With DFT (LDA), we obtain for InAuSc$_2$ (space group P4/mmm) a volume per atom of 20 Å³/atom. Calculations on rhombohedral Al4C3 (space group R-3m) with DFT-r2SCAN yield a volume per atom of 11 Å³/atom. When Al4C3 (R-3m) is measured, the volume is 11.42 Å³/atom (diffraction). Calculations on Sn$_2$AsI (space group R$\bar{3}$m) with PET-OMAD-S (machine-learned potential) yield a volume per atom of 29 Å³/atom. With DFT-PBEsol, we obtain for spinel zinc gallium oxide (space group Fd$\bar{3}$m) (under an applied pressure of 6 GPa) a volume per atom of 10 Å³/atom.